Calculated properties

Crystal	Space group	System	Theory	Remark	Result	measured
AlN (aluminum nitride)	-	+1.6% isotropic strain within the (11-20) plane	PET-OMat-S (machine-learned potential)	-	energy relative to the unstrained cell 6.632 meV/atom; mean in-plane stress, positive in tension 6.272 GPa	-
trigonal Ga2AlAs3 (gallium aluminum arsenide)	No. 156	-	PBE+D4	-	computed band gap 0.79 eV	-
NaCl-type gadolinium monosulfide	-	-	DFT (PBEsol)	-	density of states within about 0.4 eV of the Fermi level 0.851 states/eV per atom; largest spin moment on one atom 6.723 μB	-
trigonal CaH12O6Br2	No. 150	-	DFT (PBEsol)	-	volume 10.4 Å³/atom	volume 11.04 Å³/atom (diffraction)
monoclinic WMo2TaTe8 (tungsten molybdenum tantalum telluride)	No. 6	-	DFT (LDA)	-	computed band gap 0.00 eV	-
4H-silicon	-	-	hybrid DFT (HSE06)	-	computed smallest direct gap 2.016 eV	Si (Fd-3m): smallest direct gap 3.4 eV (298 K, at Γ)
tetragonal ordered InAs0.5P0.5	No. 115	-1.2% isotropic strain within the (001) plane	DFT (PBEsol)	-	lattice constant a 4.179 Å; lattice constant c 6.057 Å; density 5.267 g/cm³; mean distance to the nearest neighbour 2.566 Å; shortest distance from In to its first shell of neighbours 2.552 Å; longest distance from In to its first shell of neighbours 2.610 Å	-
monoclinic ScIn3O6 (scandium indium oxide)	No. 8	-	optB86b-vdW	-	computed smallest direct gap 2.012 eV	-
orthorhombic Ba3Ti2O7 (barium titanium oxide)	No. 42	+2% biaxial strain in (001), no Poisson relaxation	rigid-ion Morse (force field)	doubtful	energy relative to the unstrained cell 10.15 meV/atom; mean in-plane stress, positive in tension 5.392 GPa	-
trigonal ordered AlP0.5As0.5	No. 156	-	DFT (PBEsol)	-	shear modulus (Hill average) 40.91 GPa; Young's modulus (Hill average) 104.7 GPa; elastic constant C11 139.7 GPa; elastic constant C12 55.54 GPa; elastic constant C13 40.75 GPa	-
Mn3FePd3Ni	Imm2	-	PET-OMat-S (machine-learned potential)	not the ground state; without LO-TO splitting	highest zone-center phonon frequency 238 cm-1	-
monoclinic Rb2LaLuS4 (rubidium lanthanum lutetium sulfide)	No. 12	-	DFT (LDA)	-	computed band gap 2.22 eV	-
monoclinic Sn3Pb3S5Se	No. 8	-1.5% isotropic strain within the (001) plane	PET-OMat-S (machine-learned potential)	-	volume 26.4 Å³/atom	-
orthorhombic InB3N4	No. 25	-	PBE+D3(BJ)	-	density 3.778 g/cm³; mean distance to the nearest neighbour 1.491 Å; lattice constant a 2.654 Å; lattice constant b 6.088 Å; lattice constant c 5.530 Å; mean distance from the In site to its 3 nearest neighbours 1.987 Å	-
orthorhombic Hf3Zr4In intermetallic	No. 25	-	DFT (PBE)	-	density of states within about 0.2 eV of the Fermi level 0.902 states/eV per atom	-
monoclinic Mg5ZnO6 (magnesium zinc oxide)	No. 10	[001]–[100] shear strain: +1.5%	PET-OMat-S (machine-learned potential)	-	energy relative to the unstrained cell 0.644 meV/atom; shear stress 1.399 GPa	-